Calculated properties

Calculations on NaO3 (space group P21) (+1% uniaxial strain along [001], other dimensions held) with r2SCAN+rVV10 yield an average DOS within approximately ±0.2 eV of the Fermi level of 1.127 states/eV per atom, a ΔE vs. the undeformed cell of 0.229 meV/atom and a stress along the uniaxial loading direction (positive for tension) of 0.436 GPa.

Calculations on CdCu2ZnO4 (space group P-42m) with DFT (r2SCAN) yield a net magnetization of 0.25 μB/atom.

With optB88-vdW, we obtain for FrAu2CuSe2 (space group C2/m) (+1% uniaxial strain parallel to [010]) a computed minimum direct energy gap of 1.538 eV.

Experiment gives CO2 (alpha-CO2 (cubic), Pa-3) a highest zone-centre phonon of 2344 cm⁻¹ (film, 65 K, infrared transmission spectroscopy). Calculations on CO2 (carbon dioxide) (space group Cc) with DFT (r2SCAN) (remark: without LO-TO splitting) yield a top zone-centre optical mode of 1230 cm⁻¹.

With r2SCAN+rVV10, we obtain for MnCuP4 (space group P2/m) an average DOS within approximately ±0.2 eV of the Fermi level of 0.339 states/eV per atom.

With DFT (PBEsol), we obtain for NbRhPtPd (space group I-4m2) a lowest q = 0 optical phonon frequency ν_opt (minus sign if imaginary) of 136.1 cm⁻¹, a phonon contribution to the basal-plane electrical resistivity at room temperature of 21.09 μΩ·cm, a phonon-limited resistivity along the c axis at room temperature of 17.86 μΩ·cm, an e-ph coupling constant of 0.358 and an electronic MFP λe (T = 300 K) of 7.301 nm.

Calculations on Ta2WB4 (space group Immm) with DFT (PBEsol) yield a volume of 10.0 Å³ per atom.

Calculations on Ba2HgO2Br2 (space group C2/m) (-1.2% uniaxial strain parallel to [001]) with hybrid DFT (HSE06) yield a computed band gap of 4.92 eV.

With DFT (r2SCAN), we obtain for VMoF6 (space group R-3) (+2.25% uniaxial strain along [11-20], other dimensions held) a lowest q = 0 optical phonon frequency ν_opt (minus sign if imaginary) of 118.8 cm⁻¹.

With BEEF-vdW, we obtain for Mg2ZrZn6 (space group P6/mmm) an average DOS within approximately ±0.2 eV of the Fermi level of 0.474 states/eV per atom.

With BLYP, we obtain for WNi4 (space group I4/m) an average DOS within approximately ±0.2 eV of the Fermi level of 0.999 states/eV per atom.

Calculations on Fr2ScInI6 (space group Fm-3m) (lattice parameters set to Fr2YInI6 values) with r2SCAN+D3(BJ)-ATM yield a mean high-frequency relative permittivity of 4.174, a mean long-wavelength refractive index of 2.043 and a refractive index difference ne − no of 0.000.

Calculations on CuAgB2S4 (space group I-4) ((100) in-plane biaxial strain of +2.4%) with hybrid DFT (HSE06) yield a computed minimum direct energy gap of 3.166 eV, a ΔE vs. the undeformed cell of 8.011 meV/atom and an average of the two in-plane principal stresses (tension taken as positive) of 3.470 GPa.

With DFT (PBEsol), we obtain for Pb2Se3S (space group Pm) (remark: doubtful) a mean high-frequency relative permittivity of 14.25 and a mean long-wavelength refractive index of 3.775.

With PET-OMAD-S (machine-learned potential), we obtain for GaAl2B2N5 (space group Imm2) a B0 of 245 GPa.

Measurements on SrAl4O7 (C2/c) find an optical gap of 5.11 eV (powder, doped with 15% Dy3+, combustion synthesis, UV absorption). Calculations on SrAl4O7 (strontium dialuminate) (space group C2/c) ([010] axis strained by +2%, remaining dimensions unchanged) with optB86b-vdW yield a computed minimum direct energy gap of 3.674 eV.